First-principles data

Na6Zn5Mo11N22 [P3m1] was studied in PBEsol, where its volume per atom equals 11 Å3/atom.

Within r2SCAN+D4, ZnS [Pnma] is found to have a volume per atom of 21 Å3/atom. Experiment gives ZnS (P63mc) a volume of 19.81 Å³/atom (diffraction).

Within r2SCAN+rVV10, cubic scandium antimonide [No. 216] is found to have a volume per atom of 35 Å3/atom. In the lab, ScSb (Fm-3m) shows a volume of 24.87 Å³/atom (diffraction).

Within r2SCAN, tetragonal MoTc4AlSi2 [No. 140] is found to have a volume per atom of 14 Å3/atom.

Within HSE06+D3, tetragonal Bi2OS2 [No. 129] is found to have a volume per atom of 21 Å3/atom.

trigonal Ti4Ge2N7 [No. 164] was studied in r2SCAN+rVV10, where its volume per atom equals 10 Å3/atom.

cubic CoTiTe [No. 216] was studied in r2SCAN, where its volume per atom equals 17 Å3/atom.

rhombohedral Ca2Pt9Ga8 [No. 166] was studied in r2SCAN, where its volume per atom equals 17 Å3/atom.

Within r2SCAN+rVV10, monoclinic KHg2NbMo2Te3Se3 [No. 8] is found to have a volume per atom of 25 Å3/atom.

monoclinic Tl2Hg2ZnS4 [No. 15] was studied in r2SCAN+rVV10, where its volume per atom equals 25 Å3/atom.

cubic Be7B3 [No. 229] was studied in r2SCAN, where its volume per atom equals 8 Å3/atom.

Within HSE06, Sr3Bi4O9 [Cc] is found to have a volume per atom of 17 Å3/atom.